With revPBE, we obtain for Fe2B2O5 (P-1, no. 2) an energy of formation of -1.6 eV per atom.

In experiments on Bi2O3 (P21/c), the formation enthalpy is -573.9 kJ/mol, or -1.19 eV/atom. Calculations on α-Bi2O3 (P21/c) with PBE+D3 yield an energy of formation of -1.3 eV per atom.

Calculations on intermetallic Ni2NbAl (Fm-3m, no. 225) with GGA-PBEsol yield an energy of formation of -0.5 eV per atom.

Calculations on the tin niobium oxide SnNb2O6 (C2/c, no. 15) with GGA-PBE yield an energy of formation of -2.4 eV per atom.

In the lab, LaMg (Pm-3m) shows a formation enthalpy of -5.7 kcal/mol (298 K). With LAK, we obtain for CsCl-type LaMg an energy of formation of -0.1 eV per atom.

Calculations on α-BaZn2As2 with r²SCAN yield an energy of formation of -0.8 eV per atom.

When Bi2Te3 (R-3m) is measured, the formation enthalpy is -17.9 kcal/mol, or -0.155 eV/atom (298 K, EMF). Calculations on rhombohedral Bi2Te3 (R-3m) with HSEsol yield an energy of formation of -0.3 eV per atom.

Experiment gives HgTe (F-43m) a formation enthalpy of -7.6 kcal/mol (298 K). Calculations on the mercury telluride HgTe (F-43m, no. 216) with HSE06+D3 yield an energy of formation of -0.2 eV per atom.

Calculations on Na2Be4(B2O5)(BO3)2 (P1) with r²SCANh yield an energy of formation of -2.7 eV per atom.

When LiAlSi2O6 (C2/c) is measured, the formation enthalpy is -3053.5 kJ/mol (spodumene, 298.15 K). With BLYP, we obtain for α-spodumene (LiAlSi2O6) an energy of formation of -2.9 eV per atom.

With r²SCAN+D4, we obtain for Tl3CuNb2Se12 (P21/c) an energy of formation of -0.5 eV per atom.

Measurements on HoPO4 (I41/amd) find a formation enthalpy of -1972 kJ/mol, or -3.406 eV/atom (powder, 298.15 K, oxide-melt solution calorimetry). With GGA-PBEsol, we obtain for HoPO4 (I4_1/amd, no. 141) an energy of formation of -3.1 eV per atom.

With BLYP, we obtain for intermetallic CeNi2Al3 (P6/mmm, no. 191) an energy of formation of -0.6 eV per atom.

Calculations on intermetallic Mn3Sn (P6_3/mmc, no. 194) with r²SCAN+D4 yield an energy of formation of -0.1 eV per atom.

Calculations on sylvanite (AgAuTe4) with HSE06, corrected for spin-orbit coupling yield an energy of formation of -0.1 eV per atom.

In experiments on K2O (Fm-3m), the formation enthalpy is -363 kJ/mol (cubic). With BEEF-vdW, with its ensemble's spread, we obtain for antifluorite K2O (Fm-3m) an energy of formation of -1.1 eV per atom.

Calculations on lacunar spinel GaMo4S8 (F-43m, no. 216) with DFT-LDA yield an energy of formation of -0.9 eV per atom.

Calculations on BaZnF4 (Cmc21) with r²SCAN+D4 yield an energy of formation of -3.4 eV per atom.

With GGA-PBEsol, we obtain for GdIn3 (Pm-3m) an energy of formation of -0.5 eV per atom.

With revPBE+D3, we obtain for 1T-VSe2 (P-3m1, no. 164) an energy of formation of -0.7 eV per atom.

Calculations on rock-salt TmTe (Fm-3m) (4f electrons in the valence) with RPBE yield an energy of formation of -1.5 eV per atom.

Calculations on Zn2In2S5 (R3m) with r²SCAN yield an energy of formation of -0.8 eV per atom.

When Ti2Ga (P63/mmc) is measured, the formation enthalpy is -117 kJ/mol (give or take 0.015, by high-temperature direct synthesis calorimetry). Calculations on intermetallic Ti2Ga (P6_3/mmc, no. 194) with optB86b-vdW yield an energy of formation of -0.4 eV per atom.

Calculations on calcite-type GaBO3 with B3LYP yield an energy of formation of -2.3 eV per atom.

Experiment gives NiTiO3 (R-3) a formation enthalpy of -1202 kJ/mol, or -2.492 eV/atom (298 K, Kubaschewski's thermochemical tables). Calculations on ilmenite NiTiO3 with r²SCANh yield an energy of formation of -2.6 eV per atom.

With RPA, we obtain for TaNi3 (P21/m) (on the r2SCAN structure) an energy of formation of -0.3 eV per atom.

When InTe (I4/mcm) is measured, the formation enthalpy is -17.2 kcal/mol (298 K). With optB86b-vdW, we obtain for InTe-II an energy of formation of -0.3 eV per atom.

Calculations on RbSn2Br5 (I4/mcm) with GGA-PBEsol yield an energy of formation of -1.0 eV per atom.

Experiment gives CaAl4O7 (C2/c) a formation enthalpy of -4004 kJ/mol (298 K). With r²SCAN+rVV10, we obtain for CaAl4O7 (C2/c) an energy of formation of -3.3 eV per atom.

As measured, V5O9 (P-1) has a formation enthalpy of -3380.4 kJ/mol, or -2.5025 eV/atom (298 K). With r²SCAN+D4, we obtain for Magnéli phase V5O9 (P-1) an energy of formation of -2.7 eV per atom.

Calculations on ScSI (Pmmn, no. 59) with GGA-PBE yield an energy of formation of -1.7 eV per atom.

Calculations on the bismuth gallium oxide Bi2Ga4O9 (Pbam, no. 55) with BLYP yield an energy of formation of -1.6 eV per atom.